DFT results

When SbF3 in Ama2 is calculated with HSE06+D3, the theoretical E_g^dir is 6.29 eV, the theoretical band gap with SOC is 5.69 eV, the calculated density is 4.57 g/cm^3 and the E_hull (compound itself excluded from the hull) is -82 meV atom⁻¹. Experimentally, it has an optical gap of 4.3 eV (UV-vis-NIR absorption edge) and a density of 4.38 g/cm³ (orthorhombic, 298 K).